Task: estimate the DFT (r2SCAN) result for orthorhombic Al2 As5 B2 Ga1 (Imm2, no. 44) (remark: without LO-TO splitting).
Answer: highest phonon wavenumber at q = 0 (without LO–TO splitting) 614 1/cm

Task: estimate the AM05 result for Fr5HBr4 (I4/m) (remark: doubtful: it includes the strain energy of another functional's geometry).
Answer: enthalpy of formation -1.39 eV atom⁻¹

Q: What does DFT (PBEsol) give for triclinic Al4 P2 Sb3 Sc1 (P1, no. 1) (remark: doubtful)?
A: The average high-frequency dielectric constant is 11.64 and the orientationally averaged refractive index in the long-wavelength limit is 3.411.

Q: What does BEEF-vdW give for trigonal Mg1 Se3 Zn2 (P3m1, no. 156) (remark: without LO-TO splitting)?
A: The highest phonon wavenumber at q = 0 (without LO–TO splitting) is 301 1/cm.

Task: estimate the PBE0 result for monoclinic Al2 Ga1 In1 N4 (C2/m, no. 12) (8 GPa).
Answer: calculated bandgap 4.48 eV

Q: What does r2SCAN+D3(BJ) give for monoclinic In2 S1 Sb2 Se2 Te3 (Pm, no. 6)?
A: The volume is 32.3 A^3/atom.

Q: What does DFT (PBEsol) give for MgSn2ZnTe4 (C2/m)?
A: The enthalpy of formation is -0.37 eV atom⁻¹.

Task: estimate the DFT (PBEsol) result for orthorhombic Al1 Ba2 Ge4 Ni3 (C222, no. 21).
Answer: Ni–neighbour distance averaged over the 4 closest atoms 2.382 angstrom

Task: estimate the hybrid DFT (HSE06) result for Nb7MoC4 (P3m1).
Answer: DOS within ~0.4 eV of E_F 0.317 states/eV per atom and energy of mixing ΔE_mix (reference states: Mo2C and Nb2C, both in space group P-3m1) -5.830 meV per atom

Task: estimate the DFT (r2SCAN) result for orthorhombic Hf1 Ni2 Zr1 (Amm2, no. 38).
Answer: enthalpy of formation -0.48 eV atom⁻¹

Task: estimate the SOGGA result for orthorhombic Au1 Pd1 Rh1 Zr1 (Pmmm, no. 47) (+1.6% uniaxial deformation along [010], cell otherwise fixed).
Answer: DOS within ~0.2 eV of E_F 0.201 states/eV per atom, average electron speed at the Fermi level 3.571 10⁵ m/s, elastic strain energy 3.760 meV per atom and uniaxial stress (+ tensile, − compressive) 4.811 GPa

Task: estimate the DFT (r2SCAN) result for Fe7Al2 (P-3m1) (+3.6% biaxial strain in the (0001) plane, other dimensions held).
Answer: lowest zone-centre optic mode frequency (negative when imaginary) 90.17 1/cm

Task: estimate the PET-OMAD-S (machine-learned potential) result for trigonal Ag2 S1 Sn1 Te2 (P3m1, no. 156).
Answer: lowest zone-centre optic mode frequency (negative when imaginary) 38.36 1/cm

Q: What does DFT (PBEsol) give for cubic Hf1 V3 (Fm-3m, no. 225)?
A: The enthalpy of formation is 0.18 eV atom⁻¹.

Task: estimate the optB86b-vdW result for orthorhombic Li2 Mg1 Rb2 Se4 Zn1 (C222, no. 21).
Answer: volume 24.9 A^3/atom

In the lab, unstrained AlAs (F-43m) shows a band gap of 2.16 eV.
Task: estimate the r2SCAN+D3(BJ) result for B3 AlAs (biaxially strained by +0.5% in the (111) plane).
Answer: calculated bandgap 1.78 eV